Computed values

Q: What does HSE06 give for SrMg<sub>4</sub>S<sub>2</sub>O<sub>3</sub> (Cm, #8)?
A: The calculated electronic band gap is 3.25 eV.

Q: What does r²SCAN+D3(BJ)-ATM give for Cs<sub>5</sub>F<sub>4</sub>Cl (C2/m, #12) (remark: without LO-TO splitting)?
A: The top zone-centre optical mode is 204 cm⁻¹.

Q: What does HSEsol give for NaHSe (Cc, #9)?
A: The calculated electronic band gap is 3.59 eV.

Q: What does r²SCAN+rVV10 give for the Rh-Ru-Al compound RhRuAl<sub>2</sub> (Fm-3m, #225)?
A: The density of states N(E) averaged over approximately E<sub>F</sub> ± 0.2 eV is 0.257 states/eV per atom and the Fermi velocity averaged over the Fermi surface is 8.919 10⁵ m/s.

Q: What does PBEsol give for Mg<sub>2</sub>CdO<sub>3</sub> (magnesium cadmium oxide) (Immm, #71)?
A: The average volume per atom is 12.1 Å3/atom.

Task: estimate the MVS result for Cd<sub>2</sub>MnI<sub>5</sub>Cl (Cm, #8) (-3% strain applied along the [100] axis).
Answer: highest spin magnetic moment among all atomic sites 4.508 Bohr magnetons

Q: What does PBEsol give for RbAlPH (P6<sub>3</sub>mc, #186) (+3% (0001) biaxial strain, out-of-plane dimension fixed)?
A: The ΔE vs. the undeformed cell is 13.69 meV per atom and the half-trace of the in-plane stress tensor (compression negative) is 3.217 GPa.

Task: estimate the PET-MAD-S 1.6 (machine-learned potential) result for W<sub>3</sub>VSi<sub>2</sub>C<sub>6</sub> (P3m1, #156) (at p = 10 GPa) (remark: without LO-TO splitting).
Answer: top zone-centre optical mode 856 cm⁻¹

Q: What does HSE06 give for Sc<sub>4</sub>HgSb<sub>4</sub>S (R3m)?
A: The calculated minimum direct band gap is 1.289 eV.

Task: estimate the rVV10 result for TiSe3 (P21/m) (+2.4% shear strain between [010] and [100]).
Answer: lowest optical phonon frequency at Γ (imaginary shown as negative) 39.59 cm⁻¹

Q: What does HSE06 give for hcp Al (P6<sub>3</sub>/mmc, #194) (-1.6% strain applied along the [0001] axis) (remark: doubtful: the k-mesh, or the interpolation on it, may be too coarse)?
A: The density of states N(E) averaged over approximately E<sub>F</sub> ± 0.2 eV is 0.364 states/eV per atom.

Q: What does r²SCAN+rVV10 give for BaGaSi (barium gallium silicide) (P-6m2, #187)?
A: The density of states N(E) averaged over approximately E<sub>F</sub> ± 0.4 eV is 0.426 states/eV per atom.

Q: What does PBEsol give for Sc<sub>3</sub>Ga<sub>4</sub>Si<sub>2</sub> (scandium gallium silicide) (P-62m, #189)?
A: The electrical resistivity at 300 K is 39.0 micro-ohm cm.

Q: What does HSE03+SOC give for Ti<sub>6</sub>ZrMoC<sub>4</sub> (titanium zirconium molybdenum carbide) (R3m, #160)?
A: The calculated electronic band gap is 0.00 eV.

Task: estimate the PET-OMat-S (machine-learned potential) result for the Nb-Ag-Co compound NbAgCo<sub>4</sub> (F-43m, #216).
Answer: G<sub>VRH</sub> 70.94 GPa, polycrystalline Young's modulus (Hill) 186.8 GPa, elastic tensor component C<sub>11</sub> 249.1 GPa, elastic tensor component C<sub>12</sub> 129.8 GPa, elastic tensor component C<sub>44</sub> 79.63 GPa and Hill-averaged Poisson ratio 0.316

Task: estimate the HSE06 result for the Rh-Zn-Sn compound RhZnSn (F-43m, #216).
Answer: calculated electronic band gap 0.00 eV

Q: What does HSE06 give for the Mg-Ti-Ga compound MgTiGa<sub>2</sub> (P4/mmm, #123) (+1.6% strain applied along the [001] axis)?
A: The calculated electronic band gap is 0.00 eV.

Q: What does r2SCAN give for ZnSe (zinc selenide) (P6<sub>3</sub>/mmc, #194)?
A: The ρ<sub>calc</sub> is 6.321 g/cm^3, the mean nearest-neighbor separation is 2.667 Å, the a-axis length is 3.780 Å, the cell parameter along the c axis is 6.129 Å and the shortest Zn–X distance (X any atom) is 2.667 Å.
Experiment gives ZnSe (F-43m) a density of 5.27 g/cm³ (Irtran 4).

Q: What does HSE06 give for SrRh3Sn2 (P6mm)?
A: The ΔH<sub>f</sub> is -0.75 eV atom⁻¹.

Task: estimate the PBEsol result for Th<sub>2</sub>N<sub>2</sub>Se (P-3m1, #164) (+2% strain applied along the [1-100] axis).
Answer: lowest optical phonon frequency at Γ (imaginary shown as negative) 98.50 cm⁻¹, mean electronic dielectric constant ε<sub>∞</sub> 8.318 and directionally averaged long-wavelength refractive index 2.884

Task: estimate the r²SCAN+D3(BJ) result for PdSe<sub>2</sub>I<sub>6</sub> (P-1, #2) (at p = 4 GPa).
Answer: lowest optical phonon frequency at Γ (imaginary shown as negative) 29.63 cm⁻¹

Task: estimate the r2SCAN result for Ta<sub>4</sub>AlGa<sub>3</sub>B<sub>4</sub> (tantalum aluminum gallium boride) (Cm, #8).
Answer: average volume per atom 12.5 Å3/atom

Q: What does GW (G0W0@r²SCAN) give for GaBNAs (P-6m2, #187)?
A: The calculated minimum direct band gap is 0.599 eV.

Task: estimate the r2SCAN result for Hg2Zn3S4Se (R3m).
Answer: lowest optical phonon frequency at Γ (imaginary shown as negative) 18.59 cm⁻¹ and κ<sub>L</sub> perpendicular to c at 300 K 1.589 W/(m·K)

Task: estimate the PBEsol result for D019 Mg3Y (P63/mmc).
Answer: phonon-limited basal-plane resistivity at 300 K 34.90 micro-ohm cm, phonon contribution to the c-axis resistivity at 300 K 37.54 micro-ohm cm, total EPC strength λ 0.366 and electron mean free path at 300 K 4.936 nm

Task: estimate the r²SCAN+D3(BJ) result for CdI2-type HfS<sub>2</sub> (+0.75% equibiaxial strain in (0001)).
Answer: calculated electronic band gap 1.40 eV
Experimentally, unstrained HfS2 (1T, CdI2-type, P-3m1) has a band gap of 1.99 eV (300 K, optical absorption).

Task: estimate the PBEsol+D3(BJ) result for MgCdHg<sub>2</sub>S<sub>4</sub> (magnesium cadmium mercury sulfide) (Pm, #6).
Answer: lowest optical phonon frequency at Γ (imaginary shown as negative) 14.06 cm⁻¹

Q: What does PET-OMat-S (machine-learned potential) give for the Mn-W compound Mn<sub>2</sub>W (C2/m, #12) (remark: without LO-TO splitting)?
A: The top zone-centre optical mode is 269 cm⁻¹.

Task: estimate the r2SCAN result for VP<sub>2</sub> (vanadium phosphide) (C2/m, #12).
Answer: bulk modulus K 160 GPa

Q: What does PBEsol give for Al<sub>3</sub>P<sub>2</sub>As (Imm2, #44)?
A: The average volume per atom is 21.2 Å3/atom.

Task: estimate the HSE06 result for PbSiO4 (I-4).
Answer: average volume per atom 18.6 Å3/atom

Q: What does HISS+SOC give for In<sub>7</sub>N<sub>3</sub>Sb<sub>4</sub> (R3, #146) (at p = 2 GPa) (remark: doubtful)?
A: The calculated electronic band gap is 0.32 eV.